Simulation summary

[PBEsol] In₂AlPAs₂ (No. 119): cell volume per atom = 25 A^3/atom
[PBEsol] zinc-blende BP, biaxial ε_∥ = +1.2%, (001) plane: cell volume per atom = 12 A^3/atom; vs experiment: unstrained BP (F-43m): volume 11.77 Å³/atom (diffraction)
[PBE] rock-salt CaO (Fm-3m): cell volume per atom = 14 A^3/atom; vs experiment: volume 13.91 Å³/atom (diffraction)
[PBEsol] CdZnS2 (P-4m2), -2.4% biaxial strain in the (001) plane: cell volume per atom = 21 A^3/atom
[PET-OMAD-S (machine-learned potential)] Cu₂SiO₃ (No. 36): cell volume per atom = 12 A^3/atom
[MACE-MPA-0 (machine-learned potential)] LaRh₂Si₂ (No. 139): cell volume per atom = 18 A^3/atom
[PBEsol] Nowotny–Juza LiZnN, biaxial ε_∥ = -1.5%, (111) plane: cell volume per atom = 9 A^3/atom; vs experiment: unstrained LiZnN (F-43m): volume 9.67 Å³/atom (diffraction)
[PBEsol] AlYO₃ (No. 156): cell volume per atom = 12 A^3/atom; vs experiment: AlYO3 (P63/mmc): volume 12.34 Å³/atom (diffraction)